First-principles data

Q: What does DFT (PBE) give for B20 CrSi?
A: The volume is 12.1 Å³/atom.
When it is measured, the volume is 12.33 Å³/atom (diffraction).

Q: What does PBE+D3(BJ) give for an atomically thin sheet of MgZnCl4 (C2/m) (4 layers)?
A: The EA is 3.43 eV.

Q: What does DFT (LDA) give for an atomically thin sheet of Janus SnSSe (5 layers) (remark: doubtful)?
A: The E_vac − E_VBM is 5.64 eV.

Q: What does PBE0@PBE give for a SiGe(0001) slab (R-3m) (19.4 Å film, hydrogen-capped)?
A: The theoretical bandgap is 2.01 eV.
Experimentally, Si0.5Ge0.5 (alloy, amorphous) has an optical gap of 1.43 eV (film, hydrogenated a-Si,Ge:H, about 50 at.% Ge, magnetron sputtered, Tauc plot).

Task: estimate the DFT (PBE) result for a NaSnP(11-20) slab (P6_3mc) (3.9 Å film).
Answer: E_vac − E_VBM 3.91 eV

Task: estimate the DFT (PBE) result for HfZrTi6N8 (Amm2).
Answer: formation enthalpy -1.71 eV per atom

Task: estimate the DFT (PBEsol) result for TaRhCo2 (P4/mmm).
Answer: cell length a 3.703 Å and c-axis length 3.645 Å

Q: What does DFT (PBE) give for a Ta2NbSi6(001) slab (C222) (19.7 Å film)?
A: The WF is 4.34 eV.

Q: What does DFT (PBE) give for a ZrTiO4(001) slab (P2_1) (5.1 Å film)?
A: The specific surface energy is 2.04 J m⁻².

Task: estimate the DFT (PBEsol) result for a neutral S vacancy in Hf2S (P63/mmc) (24-atom cell).
Answer: average outward displacement of the defect's nearest neighbors -0.084 Å and largest displacement of a host atom 0.086 Å

Q: What does PET-OMat-S (machine-learned potential) give for a P_Te center in PbCdSeTe (R3m) (under +3% of biaxial strain in the (0001) plane (on the ordered crystal's own axes), 1 in 7)?
A: The substitution energy E_sub is 1.24 eV.

Q: What does PBE+D3(BJ) give for Sn3SiS8 (C2/m)?
A: The volume is 21.3 Å³/atom.

Q: What does DFT (PBEsol) give for Fe (Fm-3m)?
A: The N(E) within ~0.2 eV of EF is 1.606 states/eV per atom, the ⟨vF⟩ is 3.771 10⁵ m/s and the spin polarisation near the Fermi level is -3.75 %.

Q: What does DFT (PBEsol) give for a MnFeAl2(110) slab (P4/mmm) (4.0 Å film)?
A: The net magnetization is 1.20 μB/atom.

Q: What does MACE-MPA-0 (machine-learned potential) give for NaBaSrO6Cl (F-43m)?
A: The largest normal-mode wavenumber at the simulation cell's Brillouin-zone center is 531.9 1/cm and the excess enthalpy over a mechanical mixture of Fm-3m NaSr2O6Cl and Fm-3m NaBa2O6Cl is 22.07 meV per atom.

Q: What does DFT (r2SCAN) give for a Cu_i (q = 0) center in Na2PtC2 (P-3m1) (30-atom cell)?
A: The largest displacement of a host atom is 0.522 Å.

Q: What does DFT (PBE) give for an atomically thin sheet of TaSe2?
A: The theoretical bandgap is 0.00 eV.

Task: estimate the DFT (PBEsol) result for a N_S center in rhodplumsite (Rh3Pb2S2) (1 in 8).
Answer: substitution energy E_sub 2.20 eV

Task: estimate the DFT (PBEsol) result for an InBi(110) slab (F-43m) (14.2 Å film).
Answer: avg. NN distance rNN 2.893 Å, slab thickness between the outermost nuclei 12.52 Å and minimum distance between any two atoms 2.882 Å

Task: estimate the SCAN result for ThScAs2 (P4/mmm) (remark: doubtful).
Answer: N(E) within ~0.4 eV of EF 0.453 states/eV per atom

Q: What does SevenNet-l3i5 (machine-learned potential) give for InGaAl2O6 (Cm)?
A: The volume is 11.2 Å³/atom.

Q: What does DFT (PBEsol) give for a Fe_Cr center in L21 CrCo2Si (1 in 8)?
A: The N(E) within ~0.4 eV of EF is 0.708 states/eV per atom, the spin polarisation near the Fermi level is 52.46 %, the total magnetic moment per cell is 33.99 μ_B and the highest spin magnetic moment among all atomic sites is 2.808 μ_B.

Task: estimate the DFT (LDA) result for CuPt-ordered InGaSb2 (R3m).
Answer: cell length a 4.409 Å, c-axis length 21.65 Å, density 5.851 g/cm³, avg. NN distance rNN 2.661 Å and minimum distance between any two atoms 2.616 Å

Task: estimate the PET-OMAD-S (machine-learned potential) result for a V_Ga (q = 0) center (9-fold site) in PdGa5 (I4/mcm) (24-atom cell, Pd-rich).
Answer: ΔEf 0.27 eV

Task: estimate the r2SCAN+D3(BJ) result for an atomically thin sheet of In2Ga2SSe3 (Cm) (1 layer) (remark: doubtful).
Answer: E_vac − E_VBM 6.43 eV

Q: What does DFT (PBE) give for Li12Cl9IBr2 (C2/m)?
A: The electron effective mass m* is 0.45 m₀.

Task: estimate the hybrid DFT (HSE06) result for a neutral N-on-Ga antisite in ScGaN2 (R-3m) (28-atom cell).
Answer: theoretical largest spacing between adjacent energy levels near the Fermi level 2.053 eV and theoretical HOMO-LUMO gap 2.053 eV

Task: estimate the DFT (PBE) result for a MnBi(10-10) slab (P6_3/mmc) (14.9 Å film).
Answer: N(E) within ~0.2 eV of EF 0.471 states/eV per atom, spin polarisation near the Fermi level -11.85 % and highest spin magnetic moment among all atomic sites 3.649 μ_B

Q: What does DFT (PBEsol) give for a neutral Si vacancy (next to 3 Ge, 2 Si, 1 Ta and 4 W) in Ta2W3Ge5Si5 (Cm) (45-atom cell)?
A: The average outward displacement of the defect's nearest neighbors is -0.019 Å and the largest displacement of a host atom is 0.166 Å.

Q: What does PET-OMAD-S (machine-learned potential) give for a SnGe(0001) slab (P-6m2) (21.6 Å film, hydrogen-capped)?
A: The γ (relative to bulk and molecular H2) is 0.437 J m⁻².

Task: estimate the hybrid DFT (HSE06) result for a Ni_Ti center in SrTiO3 (Pm) (1 in 6) (remark: doubtful).
Answer: theoretical largest spacing between adjacent energy levels near the Fermi level 1.853 eV
In the lab, undoped SrTiO3 (perovskite) shows a band gap of 3.2 eV (approximate value).

Q: What does DFT (PBEsol) give for Zr2AlN MAX phase?
A: The volume is 16.1 Å³/atom.